Computed values

[r2SCAN] ZnSi2O5 (space group Cccm): εs = 4.8
[r²SCAN, with HSE06's ε∞] RbGdHf2O6 (space group Cmc2_1): εs = 20.6
[r2SCAN] orthorhombic perovskite SrHfO3 (space group Pnma): εs = 29.5; vs experimental value: static permittivity 26.2 (orthorhombic perovskite, 300 K, parallel-plate capacitance)
[r²SCANh] Zn3ZrTi2N6 (space group Cmc2_1): εs = 73.2
[r²SCANh] LiTiOF3 (space group P2_1): εs = 23.8
[r²SCAN+D4] Te2SO7 (space group Pmn2_1): εs = 14.8
[r²SCANh] ZnMo3Se4 (space group P1): εs = 16.9
[r2SCAN] YGaAlN3 (space group Cc): εs = 12.8
[r2SCAN] Rb3ReO5 (space group P-1): εs = 6.9
[r²SCANh] ZnTiO3 (space group P2_1/c): εs = 27.4; vs experimental value: ZnTiO3 (R-3): static permittivity 19 (ceramic, at 10 GHz)
[r²SCANh] Ge2Si (space group P4_32_12): εs = 20.3
[r2SCAN] SrSi(BO3)2 (space group R-3): εs = 8.5
[r2SCAN] Sc6WO12 (space group R-3): εs = 29.9
[HSE06] Pb2HfTiO6 (space group R3m): εs = 162.0
[HSE06] Sr2AlTaN4 (space group I-4): εs = 14.2
[r²SCAN+rVV10] NaBi3S5 (space group P-1): εs = 82.0
[r²SCAN+rVV10] BaZnSnS4 (space group Ama2): εs = 8.6
[r²SCANh] Rb4NaLu3Ta2O12 (space group C2): εs = 14.4
[r²SCAN+U, with HSE06's ε∞] InWO4 (space group Cmmm): εs = 24.4
[r²SCAN+D4] La2Sc2TeSe5 (space group Amm2): εs = 22.8
[r2SCAN] SrSiTeO6 (space group P312): εs = 8.7
[PBEsol] BeGaAlTiO6 (space group Cm): εs = 40.8
[HSEsol] BaIn4Se7 (space group Pc): εs = 11.1
[r2SCAN] wurtzite BeO (space group P63mc): εs = 6.9; vs experimental value: static permittivity 6.9 (ceramic, at 1 MHz)
[HSE06] PbLa2Ti4O12 (space group Amm2): εs = 149.0
[HSE06] ZnTaNbO6 (space group P1): εs = 17.0
[r²SCAN+U, with HSE06's ε∞] VWO5 (space group P-1): εs = 18.6
[r2SCAN] Ca2V2O7 (space group Ima2): εs = 32.6
[r2SCAN] TaOBr3 (space group P4_2/m): εs = 23.8
[r2SCAN] potassium β-alumina (KAl11O17): εs = 7.8
[r2SCAN] Li2Sc2CO2 (space group R-3m): εs = 36.1
[r²SCAN, with HSE06's ε∞] GdB3O6 (space group C2/m): εs = 7.3